DFT results

Calculations on AgCuIn2Te3S (space group Cm) with N12 yield a volume of 29.0 Å³ per atom. In experiments on Ta3Au (Pm-3n), the volume is 17.78 Å³/atom (diffraction). Calculations on A15 Ta3Au (space group Pm-3n) with r²SCAN yield a volume of 17.7 Å³ per atom. Calculations on SnGe2Si2C (space group Cm) with PBEsol yield a volume of 18.9 Å³ per atom. With r²SCAN, we obtain for Ti6AlInO2 (space group Amm2) a volume of 14.3 Å³ per atom. Calculations on HfZrSn (space group P4/nmm) with MACE-MPA-0 (machine-learned potential) yield a volume of 22.8 Å³ per atom. Calculations on Cd4HgS3Se2 (space group Imm2) with PBEsol yield a volume of 26.3 Å³ per atom. Calculations on Mn5Fe (space group P-6m2) with PET-OMat-S (machine-learned potential) yield a volume of 10.8 Å³ per atom. With r²SCAN, we obtain for Ag2CuSbSe4 (space group I-42m) a volume of 25.8 Å³ per atom.